DFT results

GLLB-SC gives AlBN₂ (P3m1, #156) (-1.5% equibiaxial strain in (0001)) a hole mass (harmonic mean over directions) of 1.044 m_e.
WC gives rhombohedral barium titanate (+1.5% equibiaxial strain in (0001)) an energy relative to the unstrained cell of 5.237 meV/atom and a mean in-plane stress, positive in tension of 4.599 GPa.
PBE predicts that WSn₂S₆ (P-3m1, #164) has a density of states within about 0.2 eV of the Fermi level of 0.180 states/eV per atom.
PET-OMat-S (machine-learned potential) predicts that ScIn₃C₃ (P-6m2, #187) has a volume of 18.3 Å³/atom.
PBEsol gives lanthanum yttrium oxide (P3m1, #156) a mean electron mass of 1.88 m_e.
PET-OMAD-S (machine-learned potential) gives Cs₂PbGeI₆ (P4/mmm, #123) (at 3 GPa) a volume of 39.2 Å³/atom.
AM05 predicts that Heusler MnRh2Ge (Fm-3m) has a density of states within about 0.2 eV of the Fermi level of 0.528 states/eV per atom, a mean Fermi velocity of 3.677 10⁵ m/s, a spin polarisation near the Fermi level of 8.26 % and a largest spin moment on one atom of 3.781 μB.
RPBE gives HfNiSi (F-43m) (+0.75% uniaxial strain along [001]) a lowest optical phonon at the zone centre (negative if imaginary) of 228.5 cm⁻¹.
r²SCAN predicts that V₃Nb₃CN₅ (Cm, #8) has a density of states within about 0.4 eV of the Fermi level of 0.383 states/eV per atom.
PBE predicts that Fe2CoPt (P4mm) has a net moment of 1.91 μB/atom.
PBE gives copper (Fm-3m, #225) a density of states within about 0.2 eV of the Fermi level of 0.299 states/eV per atom and a mean Fermi velocity of 10.89 10⁵ m/s.
PBEsol gives Ta₃SbSe₁₆I₂ (F222, #22) an energy of formation of -0.38 eV/atom.
PBEsol gives Cd2TiSnO6 (R3) a mean electron mass of 0.32 m_e.
PBEsol predicts that InGaCuO₄ (R3m, #160) (-1% axial strain in the [0001] direction) has a mean transverse strain of 0.380 %.
PBEsol predicts that Rh₅Ga₂As (Pbam, #55) (+1.5% biaxial strain in (100), no Poisson relaxation) (remark: doubtful) has an energy relative to the unstrained cell of 8.928 meV/atom.
PBEsol gives LiCuS (P6₃/mmc, #194) (+1% equibiaxial strain in (0001)) a mean electron mass of 0.14 m_e.
PBEsol predicts that hexagonal La2O3 (P-3m1) (+1.5% uniaxial strain along [1-100]) (remark: without LO-TO splitting) has a top optical phonon of 439 cm-1. Experiment gives unstrained La2O3 (P-3m1) a highest zone-centre phonon of 408 cm⁻¹ (single crystal, Raman spectroscopy).
PBEsol predicts that Ni₄AuCuSn₂ (R-3m, #166) has a density of states within about 0.2 eV of the Fermi level of 0.506 states/eV per atom.
PBE gives a free-standing 2D crystal of Zn₂NBr (isotropic in-plane strain of -1%) (remark: without LO-TO splitting) a top optical phonon of 585 cm-1.
PBEsol predicts that HfSnSi2O8 (I-4m2) (-2.4% biaxial strain in the (001) plane) has a computed smallest direct gap of 3.178 eV.
PBE predicts that LiRuZn₂ (Fm-3m, #225) has a lowest optical phonon at the zone centre (negative if imaginary) of 170.1 cm⁻¹.
MACE-MPA-0 (machine-learned potential) predicts that GdPd₃ (Pm-3m, #221) (+1.6% equibiaxial strain in (110)) has an energy relative to the unstrained cell of 5.682 meV/atom and a mean in-plane stress, positive in tension of 3.128 GPa.
PBEsol predicts that wurtzite indium nitride (P6₃mc, #186) (+1% equibiaxial strain in (0001)) has a strain normal to the (0001) plane of -0.806 %.
r²SCAN predicts that Hf₂ZrGeO₈ (P2, #3) has a mean distance from the Zr site to its 6 nearest neighbours of 2.092 Å.